{"formula": "CuRhAl2", "sg": "P4/mmm", "xc": "DFT (PBEsol)", "mean atomic volume [A^3/atom]": 13.1}
{"formula": "PbBr2", "sg": "R-3m", "xc": "DFT-LDA", "mean atomic volume [A^3/atom]": 32.7, "measured": "PbBr2 (Pnma): volume 30.34 Å³/atom (diffraction)"}
{"formula": "NiAs-type TiTe", "xc": "DFT (PBE)", "mean atomic volume [A^3/atom]": 21.5, "measured": "volume 20.34 Å³/atom (diffraction)"}
{"formula": "beta-GaSe", "xc": "PBE+D3(BJ)", "mean atomic volume [A^3/atom]": 24.5, "measured": "volume 24.24 Å³/atom (diffraction)"}
{"formula": "ordered Y3Sc0.5Ga0.5N4", "sg": "C2/m", "xc": "DFT-LDA", "mean atomic volume [A^3/atom]": 13.0}
{"formula": "YIr2", "sg": "Fd-3m", "case": "using the YAl2 cell parameters", "xc": "DFT (PBE)", "D(E) averaged from about 0.2 eV below to about 0.2 eV above E_F [states/eV per atom]": 0.718}
{"formula": "ScGaO3", "sg": "C2/m", "xc": "DFT (PBE)", "computed band gap [eV]": 3.52}
{"formula": "RbAgCrO3", "sg": "Pnma", "xc": "PBE+U", "mean atomic volume [A^3/atom]": 15.9}
{"formula": "FeIrP", "sg": "Amm2", "xc": "RPBE", "magnetization M [μ_B/atom]": 0.70}
{"formula": "CdHgZnS3", "sg": "P3m1", "xc": "PET-OMat-S (machine-learned potential)", "remark": "without LO-TO splitting", "ω_max(Γ) [cm⁻¹]": 305}
{"formula": "ordered Mg0.25Cd0.5Hg0.25Te", "sg": "Cm", "case": "under uniaxial strain of -1.2% in the [001] direction", "xc": "DFT (PBEsol)", "a-axis lattice constant [angstrom]": 15.24, "b-axis lattice constant [angstrom]": 4.612, "lattice parameter c [angstrom]": 7.811, "theoretical density [g/cm³]": 5.907, "mean NN distance [angstrom]": 2.790, "shortest Te–X distance (X in the first shell) [angstrom]": 2.779}
{"formula": "Ti3Pt3GeSi2", "sg": "P-6", "xc": "TPSS", "remark": "doubtful: it includes the strain energy of another functional's geometry", "formation energy per atom [eV atom⁻¹]": -0.92}
{"formula": "SrTaNb2C6", "sg": "Cm", "xc": "r2SCAN meta-GGA", "D(E) averaged from about 0.2 eV below to about 0.2 eV above E_F [states/eV per atom]": 0.368}
{"formula": "ordered Hf0.5Zr0.5O2", "sg": "Pc", "case": "external pressure of 4 GPa", "xc": "DFT (PBEsol)", "computed band gap [eV]": 3.92}
{"formula": "ordered Cd0.5Hg0.5Te", "sg": "P-4m2", "xc": "DFT (PBEsol)", "formation energy per atom [eV atom⁻¹]": -0.27}
{"formula": "In2NSb", "sg": "P3m1", "xc": "WC", "formation energy per atom [eV atom⁻¹]": 0.18}
{"formula": "ordered Ge0.75Si0.25", "sg": "P3m1", "case": "under uniaxial strain of -1% in the [0001] direction", "xc": "DFT (PBE)", "remark": "without LO-TO splitting", "ω_max(Γ) [cm⁻¹]": 388}
{"formula": "K2CdF2Cl2", "sg": "P4/mmm", "xc": "r²SCAN+D3(BJ)", "a-axis lattice constant [angstrom]": 4.450, "lattice parameter c [angstrom]": 8.871, "theoretical density [g/cm³]": 2.832, "mean NN distance [angstrom]": 2.526}
{"formula": "Ir3Co2Al5", "sg": "C2/m", "xc": "DFT (PBEsol)", "D(E) averaged from about 0.2 eV below to about 0.2 eV above E_F [states/eV per atom]": 0.401, "maximum local spin moment [μ_B]": 0.000}
{"formula": "ordered AlP0.25As0.75", "sg": "Amm2", "xc": "DFT (PBE)", "longitudinal wave speed c_L in a polycrystal [km/s]": 6.184, "transverse elastic wave velocity in the polycrystal [km/s]": 3.547, "Debye temperature Θ_D from the average sound velocity [K]": 413.5}
{"formula": "BrF3", "sg": "Cmc21", "case": "under uniaxial strain of +3% in the [001] direction", "xc": "r2SCAN meta-GGA", "computed min. direct gap [eV]": 2.897}
{"formula": "Cd4SeSTe2", "sg": "Pm", "case": "-2.4% biaxial strain in the (001) plane", "xc": "Stillinger-Weber (force field)", "energy difference ΔE with respect to the unstrained lattice [meV per atom]": 10.13, "average in-plane normal stress (+ tensile, − compressive) [GPa]": -2.293}
{"formula": "InBNP", "sg": "P3m1", "case": "using the GaBNP cell parameters", "xc": "MACE-MPA-0 (machine-learned potential)", "B_0 [GPa]": 149}
{"formula": "NiCu", "sg": "Pm-3m", "xc": "DFT (PBEsol)", "remark": "doubtful", "D(E) averaged from about 0.2 eV below to about 0.2 eV above E_F [states/eV per atom]": 1.198, "spin polarization ratio near the Fermi energy [%]": -51.80}
{"formula": "cubic LaAlO3", "sg": "Pm-3m", "xc": "DFT (PBEsol)", "mean atomic volume [A^3/atom]": 10.8, "measured": "volume 11.08 Å³/atom (diffraction)"}
{"formula": "Ba2TiRuO6", "sg": "Amm2", "xc": "MACE-MPA-0 (machine-learned potential)", "lowest Γ-point phonon frequency excluding acoustic modes (imaginary reported as negative) [cm⁻¹]": 19.04}
{"formula": "PtNi3", "sg": "Pm-3m", "case": "using the MnNi3 cell parameters", "xc": "DFT (PBEsol)", "remark": "doubtful", "mean magnitude of the group velocity on the Fermi surface [10⁵ m/s]": 2.294}
{"formula": "Li4ZrCO6", "sg": "C2", "case": "on the lattice of Li4TiCO6", "xc": "DFT (PBEsol)", "computed band gap [eV]": 4.25}
{"formula": "Sc3Fe2Si3", "sg": "Cmcm", "xc": "DFT-LDA", "D(E) averaged from about 0.4 eV below to about 0.4 eV above E_F [states/eV per atom]": 0.642}
{"formula": "Hf3NbS8", "sg": "P2/m", "xc": "r²SCAN+D3(BJ)", "formation energy per atom [eV atom⁻¹]": -1.70}
{"formula": "ordered Na0.5K0.5TaO3", "sg": "R3", "case": "external pressure of 2 GPa", "xc": "AM05", "remark": "doubtful", "harmonic average of the effective mass of holes over crystal directions [m₀]": 1.770}
{"formula": "Ga3PAs2", "sg": "Imm2", "xc": "HSE06@PBE", "computed band gap [eV]": 1.76}